We ran PET-MAD-S 1.6 (machine-learned potential) on Ru2Ge3 in P-4c2 (at 6 GPa) (remark: without LO-TO splitting) and found that its highest-frequency Γ mode without LO–TO splitting is 332 cm-1.

When Rb2SrCd2S4 in C2/m is calculated with PBEsol (remark: without LO-TO splitting), the highest-frequency Γ mode without LO–TO splitting is 293 cm-1.

When B2 F8 V1 in C2/m is calculated with rVV10 (remark: without LO-TO splitting), the highest-frequency Γ mode without LO–TO splitting is 1177 cm-1.

We ran SevenNet-0 (machine-learned potential) on C2 In1 Si1 Zr4 in P-6m2 (remark: without LO-TO splitting) and found that its highest-frequency Γ mode without LO–TO splitting is 476 cm-1.

When weberite-type La3TaO7 (-3% strain along the [010] axis, no transverse cell relaxation) is calculated with r2SCAN (remark: without LO-TO splitting), the highest-frequency Γ mode without LO–TO splitting is 840 cm-1.

We ran PBEsol on chalcopyrite-type CuPN2 (remark: without LO-TO splitting) and found that its highest-frequency Γ mode without LO–TO splitting is 980 cm-1.

When C2 Cd1 Ni1 O6 in R-3 (under biaxial strain of -1% in the (0001) plane) is calculated with r2SCAN (remark: without LO-TO splitting), the highest-frequency Γ mode without LO–TO splitting is 1427 cm-1.

When C2 Cu1 N2 Se2 in P-1 (lattice parameters set to CuC2N2S2 values) is calculated with rVV10 (remark: without LO-TO splitting), the highest-frequency Γ mode without LO–TO splitting is 2113 cm-1.

When Cd6 Te7 Zn1 in R3m is calculated with HSE06 (remark: without LO-TO splitting), the highest-frequency Γ mode without LO–TO splitting is 183 cm-1.

We ran HSE06 on MnAlTe in F-43m (on the lattice of MnRhTe) (remark: doubtful; without LO-TO splitting) and found that its highest-frequency Γ mode without LO–TO splitting is 207 cm-1.

We ran PBEsol on ordered In0.2Ga0.8P0.4As0.6 in R3m (remark: without LO-TO splitting) and found that its highest-frequency Γ mode without LO–TO splitting is 366 cm-1.

We ran rVV10 on Bi3 Sc1 Se6 in R3m (remark: without LO-TO splitting) and found that its highest-frequency Γ mode without LO–TO splitting is 233 cm-1.

Experimentally, unstrained VO2 (low-temperature phase, P21/c) has a highest zone-centre phonon of 710 cm⁻¹ (infrared-active, E perpendicular to a_m, infrared spectroscopy). We ran PET-OMat-S (machine-learned potential) on paramontroseite VO2 in Pnma (+5.4% shear strain between [001] and [100]) (remark: doubtful: it relaxed to a cell whose proportions differ from the given one's by over 8%; without LO-TO splitting) and found that its highest-frequency Γ mode without LO–TO splitting is 782 cm-1.

When Os1 V2 in P-3m1 (lattice parameters set to Nb2Os values) is calculated with SevenNet-l3i5 (machine-learned potential) (remark: without LO-TO splitting), the highest-frequency Γ mode without LO–TO splitting is 152 cm-1.

When Ag1 Ga2 Li1 Te4 in I-4 is calculated with PET-OMat-S (machine-learned potential) (remark: without LO-TO splitting), the highest-frequency Γ mode without LO–TO splitting is 302 cm-1.

We ran AM05 on beta1-Cu3Al in Fm-3m (under uniaxial strain of +1.5% in the [111] direction) (remark: without LO-TO splitting) and found that its highest-frequency Γ mode without LO–TO splitting is 304 cm-1.

We ran r2SCAN on ilmenite-type MnNiO3 (under biaxial strain of -1% in the (0001) plane) (remark: without LO-TO splitting) and found that its highest-frequency Γ mode without LO–TO splitting is 675 cm-1.

When ScBrI2 in C2/m (at 6 GPa) is calculated with MACE-MPA-0+D3(BJ) (machine-learned potential) (remark: without LO-TO splitting), the highest-frequency Γ mode without LO–TO splitting is 293 cm-1.

When In2SnSe in I-42d is calculated with PBEsol (remark: without LO-TO splitting), the highest-frequency Γ mode without LO–TO splitting is 190 cm-1.

When Cu2 Ge1 S3 in Imm2 (under uniaxial strain of +1.2% in the [001] direction) is calculated with PBEsol (remark: without LO-TO splitting), the highest-frequency Γ mode without LO–TO splitting is 386 cm-1.

As measured, unstrained BaTiO3 (tetragonal perovskite, P4mm) has a highest zone-centre phonon of 520 cm⁻¹ (powder, 300 K, Raman spectroscopy). When tetragonal BaTiO3 in P4mm (-0.8% biaxial strain in the (110) plane) is calculated with SOGGA (remark: without LO-TO splitting), the highest-frequency Γ mode without LO–TO splitting is 501 cm-1.

When C3 Si2 in Imm2 is calculated with GFN1-xTB (tight binding) (remark: without LO-TO splitting), the highest-frequency Γ mode without LO–TO splitting is 982 cm-1.

We ran PBEsol on ordered Y3Al0.5Ga0.5N in Fm-3m ([110]–[001] shear strain: +4.5%) (remark: without LO-TO splitting) and found that its highest-frequency Γ mode without LO–TO splitting is 444 cm-1.

We ran PET-OMat-S (machine-learned potential) on Mo1 O6 Y2 in I-42m (remark: without LO-TO splitting) and found that its highest-frequency Γ mode without LO–TO splitting is 880 cm-1.

We ran HSEsol on Pt2 Ti1 in Immm (remark: without LO-TO splitting) and found that its highest-frequency Γ mode without LO–TO splitting is 229 cm-1.

When B19 TiAu (under biaxial strain of -3% in the (100) plane) is calculated with r2SCAN (remark: without LO-TO splitting), the highest-frequency Γ mode without LO–TO splitting is 239 cm-1.

We ran MACE-MPA-0 (machine-learned potential) on Ta2ZrWC2 in P3m1 (remark: without LO-TO splitting) and found that its highest-frequency Γ mode without LO–TO splitting is 475 cm-1.

When Pb3ZnSTe3 in R3m (on the lattice of Hg3ZnSTe3) is calculated with PBEsol (remark: without LO-TO splitting), the highest-frequency Γ mode without LO–TO splitting is 344 cm-1.

We ran r2SCAN on Ba1 Ca2 Mg1 O1 in P4/mmm (lattice parameters set to BaSr2MgO values) (remark: without LO-TO splitting) and found that its highest-frequency Γ mode without LO–TO splitting is 222 cm-1.

We ran HSE06 on Au1 Rh1 in P-6m2 (remark: without LO-TO splitting) and found that its highest-frequency Γ mode without LO–TO splitting is 172 cm-1.

When Ga6P2As3Sb in P-4m2 (+3% biaxial strain in the (001) plane, other dimensions held) is calculated with HSE06 (remark: without LO-TO splitting), the highest-frequency Γ mode without LO–TO splitting is 340 cm-1.

When Hf2 Mn1 Rh1 in P4/mmm (under uniaxial strain of -1.6% in the [110] direction) is calculated with r2SCAN (remark: without LO-TO splitting), the highest-frequency Γ mode without LO–TO splitting is 247 cm-1.